Simulation summary

Crystal & Space group & Theory & Remark & Result & observed \\
\hline
VMnCsO$_{4}$ & P6$_{3}$ & r2SCAN+U & - & maximum local magnetic moment 3.97 Bohr magnetons; spontaneous magnetization 0.00 T; min(E$_{non}$-FM) − E$_{FM}$ -6 meV per magnetic atom & - \\
ZnPd$_{2}$Mn & I4/mmm & GGA-PBE & - & maximum local magnetic moment 3.85 Bohr magnetons; spontaneous magnetization 0.00 T; spin polarization ratio at the Fermi energy (absolute value) 0.0 %; min(E$_{non}$-FM) − E$_{FM}$ -86 meV per magnetic atom & - \\
Rh$_{4}$Ti$_{2}$ScSb & I4/mmm & r²SCAN & the magnetic order is undecided & maximum local magnetic moment 0.33 Bohr magnetons; spontaneous magnetization 0.08 T; spin polarization ratio at the Fermi energy (absolute value) 41 %; min(E$_{non}$-FM) − E$_{FM}$ 4 meV per magnetic atom & - \\
FeF$_{2}$ & P2/m & r2SCAN+U+rVV10 & - & maximum local magnetic moment 3.46 Bohr magnetons; min(E$_{non}$-FM) − E$_{FM}$ -15.5 meV per magnetic atom & FeF2 (P42/mnm): ordered moment = 4.05 μB (for Fe, at a low temperature) \\
Ni$_{5}$Sr & P$\bar{3}$ & r²SCAN & the magnetic order is undecided & maximum local magnetic moment 0.80 Bohr magnetons; spontaneous magnetization 0.00 T; spin polarization ratio at the Fermi energy (absolute value) 0.0 %; min(E$_{non}$-FM) − E$_{FM}$ -2 meV per magnetic atom & - \\
BaMn2AsO6 & Cm & r²SCAN & - & maximum local magnetic moment 3.12 Bohr magnetons; spontaneous magnetization 0.00 T; min(E$_{non}$-FM) − E$_{FM}$ -8 meV per magnetic atom & - \\
CrCuO$_{4}$ & Cmcm & r2SCAN+U & - & maximum local magnetic moment 0.68 Bohr magnetons; spontaneous magnetization 0.00 T; min(E$_{non}$-FM) − E$_{FM}$ -6 meV per magnetic atom & - \\
FeTi$_{2}$B$_{2}$ & Cmmm & r²SCAN & - & maximum local magnetic moment 1.45 Bohr magnetons; spontaneous magnetization 0.00 T; spin polarization ratio at the Fermi energy (absolute value) 0.0 %; min(E$_{non}$-FM) − E$_{FM}$ -5 meV per magnetic atom & - \\
Pb2Cu(OH)4Cl2 & P4mm & r2SCAN+rVV10 & - & maximum local magnetic moment 0.69 Bohr magnetons; spontaneous magnetization 0.00 T; min(E$_{non}$-FM) − E$_{FM}$ -9 meV per magnetic atom & - \\
MnFeO$_{4}$H$_{2}$ & P2$_{1}$ & r2SCAN+U & - & maximum local magnetic moment 3.90 Bohr magnetons; spontaneous magnetization 0.00 T; min(E$_{non}$-FM) − E$_{FM}$ -133 meV per magnetic atom & - \\
Co$_{3}$RbH$_{6}$ & C2/m & r²SCAN & the magnetic order is undecided & maximum local magnetic moment 1.22 Bohr magnetons; spontaneous magnetization 0.42 T; spin polarization ratio at the Fermi energy (absolute value) 100 %; min(E$_{non}$-FM) − E$_{FM}$ 1 meV per magnetic atom & - \\
Mn$_{3}$Se$_{2}$S & Cmcm & r2SCAN+rVV10 & - & maximum local magnetic moment 4.28 Bohr magnetons; spontaneous magnetization 0.00 T; min(E$_{non}$-FM) − E$_{FM}$ -205 meV per magnetic atom & - \\
Hg2NiWO6 & Imm2 & r²SCAN & - & maximum local magnetic moment 0.81 Bohr magnetons; spontaneous magnetization 0.00 T; min(E$_{non}$-FM) − E$_{FM}$ -32 meV per magnetic atom & - \\
NiHgF$_{5}$ & Immm & r2SCAN+U & - & maximum local magnetic moment 1.14 Bohr magnetons; spontaneous magnetization 0.12 T; spin polarization ratio at the Fermi energy (absolute value) 100 %; min(E$_{non}$-FM) − E$_{FM}$ 5.4 meV per magnetic atom & - \\
Cr$_{3}$Sc$_{5}$Lu$_{2}$N$_{10}$ & C2 & HSE06+D3 & - & maximum local magnetic moment 2.51 Bohr magnetons; spontaneous magnetization 0.00 T; min(E$_{non}$-FM) − E$_{FM}$ -89 meV per magnetic atom & - \\
Li3Fe2PdF12 & I41md & r2SCAN+U & - & maximum local magnetic moment 4.03 Bohr magnetons; spontaneous magnetization 0.00 T; min(E$_{non}$-FM) − E$_{FM}$ -14 meV per magnetic atom & - \\
CrMn$_{2}$Rb$_{2}$S$_{4}$ & Ibam & r²SCAN & - & maximum local magnetic moment 3.91 Bohr magnetons; spontaneous magnetization 0.00 T; min(E$_{non}$-FM) − E$_{FM}$ -312 meV per magnetic atom & - \\
Ni(NH3)2Cl2 & Imm2 & r2SCAN+rVV10 & - & maximum local magnetic moment 1.52 Bohr magnetons; spontaneous magnetization 0.00 T; min(E$_{non}$-FM) − E$_{FM}$ -93 meV per magnetic atom & - \\
monoclinic perovskite MnBiO$_{3}$ & C2/c & r²SCAN & - & maximum local magnetic moment 3.80 Bohr magnetons; spontaneous magnetization 0.76 T; spin polarization ratio at the Fermi energy (absolute value) 100 %; min(E$_{non}$-FM) − E$_{FM}$ 54 meV per magnetic atom & net moment = 0.78 μB/atom (at 5 K); MnBiO3 (monoclinic perovskite, C2): ordered moment = 3.2 μB (for Mn, 20 K, neutron powder diffraction) \\
VLuO$_{3}$ & Cc & r²SCAN & the magnetic order is undecided & maximum local magnetic moment 1.50 Bohr magnetons; spontaneous magnetization 0.41 T; min(E$_{non}$-FM) − E$_{FM}$ 0.1 meV per magnetic atom & VLuO3 (distorted perovskite, Pnma): ordered moment = 1.18 μB (for V, 4.2 K, neutron diffraction) \\
FeTlBr$_{3}$ & Imma & r²SCAN & - & maximum local magnetic moment 3.49 Bohr magnetons; spontaneous magnetization 0.00 T & - \\
RuNiLaNaO$_{6}$ & P2$_{1}$ & r2SCAN+U & - & maximum local magnetic moment 1.66 Bohr magnetons; spontaneous magnetization 0.40 T; spin polarization ratio at the Fermi energy (absolute value) 100 %; min(E$_{non}$-FM) − E$_{FM}$ 5 meV per magnetic atom & - \\
CrCoO$_{3}$ & R3c & r2SCAN+rVV10 & - & maximum local magnetic moment 2.34 Bohr magnetons; spontaneous magnetization 0.78 T & - \\
GaCr$_{3}$C & Pm$\bar{3}$m & r²SCAN & - & maximum local magnetic moment 2.11 Bohr magnetons; spontaneous magnetization 1.39 T; spin polarization ratio at the Fermi energy (absolute value) 1 %; min(E$_{non}$-FM) − E$_{FM}$ 15 meV per magnetic atom & - \\